DFT results

As measured, unstrained InSe (P63/mmc) has a band gap of 1.28 eV. GW (G₀W₀@PBE) gives beta-InSe (+3.6% shear deformation between [1-100] and [11-20]) a theoretical smallest direct gap of 1.209 eV. TASK gives Au2N2C2SO in Pm a theoretical smallest direct gap of 2.582 eV. As measured, unstrained WS2 (R3m) has a volume of 17.74 Å³/atom (diffraction). HSE06+D3 gives 3R-WS2 in R3m (+1.5% strain applied along the [1-100] axis) a volume of 18.1 Å³/atom. WC gives Zn2Pb4MgTe7 in Imm2 (at the lattice parameters of MgCd4Zn2Te7) a theoretical band gap of 0.22 eV. HSE12s predicts that MgAg2MnO4 in P2/m has a theoretical band gap of 1.50 eV. r²SCAN predicts that Ga2Si2O7 in C2/m (-1.2% uniaxial strain along [001]) has a mean electron mass of 0.40 m_e. EAM (force field) gives Mo2W3Ta3 in Immm a volume of 16.5 Å³/atom. When unstrained Bi2Te3 (R-3m) is measured, the smallest direct gap is 0.18 eV. HLE17 predicts that α-Bi2Te3 (+2.4% strain applied along the [0001] axis) has a theoretical smallest direct gap of 0.966 eV. r²SCAN gives Ca2TeSe2 in I4/mmm a hole mass (harmonic mean over directions) of 0.503 m_e and a median energy of the optical transitions of 4.007 eV. r2SCAN+rVV10 gives NbWMoSe6 in P3m1 an elastic constant C33 of 46.49 GPa, an elastic constant C44 of 15.07 GPa and a Poisson's ratio (Hill average) of 0.231. PBEsol gives NiTi4Hf2Sb in Pm a volume of 17.1 Å³/atom. r²SCAN predicts that Ga4AlP5 in R3m has a lattice constant a of 3.857 Å, a lattice constant c of 47.22 Å, a density of 3.774 g/cm³, a mean distance to the nearest neighbour of 2.360 Å, a shortest distance from Al to its first shell of neighbours of 2.361 Å and a longest distance from Al to its first shell of neighbours of 2.365 Å. PET-OMat-S (machine-learned potential) gives Al2Ru in I4/mmm (under biaxial strain of +0.75% in the (100) plane) an energy relative to the unstrained cell of 1.389 meV/atom and a mean in-plane stress, positive in tension of 2.081 GPa. EAM (force field) predicts that FeTi2 in I4/mmm (under biaxial strain of +1.5% in the (110) plane) (remark: doubtful: it relaxed to a cell whose proportions differ from the given one's by over 8%) has an energy relative to the unstrained cell of 5.059 meV/atom and a mean in-plane stress, positive in tension of 3.450 GPa. PBEsol predicts that SnPdZr in Pnma has an energy of formation of -0.74 eV/atom. BEEF-vdW gives AlMn2WB4 in Pmmm a net moment of 0.34 μB/atom.